DFT results

| Compound | Space group | Theory | Mean atomic volume [A^3/atom] | experiment |
|---|---|---|---|---|
| orthorhombic tridymite (SiO2) | C222_1, orthorhombic | non-SCC DFTB (tight binding) | 13.9 | volume = 15.08 Å³/atom (diffraction) |